Calculated properties

[optPBE-vdW] Co3Fe2 (0001) surface (R-3m, #166), 10.1 Å thick film (remark: not the ground state): density of states within about 0.2 eV of the Fermi level = 1.386 states/eV per atom, spin polarisation near the Fermi level = -55.82 %, largest spin moment on one atom = 2.284 μB
[PBEsol+DMFT] Ni2Fe (001) surface (Cmcm, #63), 5.2 Å thick film: largest lasting moment of a d shell in the paramagnet = 2.772 μB, largest instantaneous moment of a d shell = 2.900 μB
[PET-MAD-S 1.6 (machine-learned potential)] IrTi2Ge2 (P4/mnc, #128): volume = 15.4 Å³ per atom
[r2SCAN] AlCuNi2 (R-3m, #166), silicon incorporated on the aluminum sublattice (Si_Al), 25% Si substitution (remark: doubtful): net spin moment of the cell = 2.658 μB
[r2SCAN] Li2MnBr4 (Cmmm): lattice constant a = 7.793 Å, lattice constant b = 11.04 Å, lattice constant c = 3.873 Å [observed: a = 7.778, b = 11.066, c = 3.882 Å (neutron powder diffraction, on the paper's own axes)]
[LDA] SnPb4S5 (100) surface (I4/m, #87), 13.9 Å thick film (remark: doubtful: it includes the strain energy of another functional's geometry): surface energy = 0.45 J/m²
[LDA] Ge2BiSb3Te8 (Cm, #8), tin incorporated on the antimony sublattice (Sn_Sb) (site 2 of 3), 1 of 9 replaced (remark: doubtful: it includes the strain energy of another functional's geometry): substitution energy = -0.28 eV
[HSE06] PdPtSc2 (Fm-3m, #225): theoretical band gap = 0.00 eV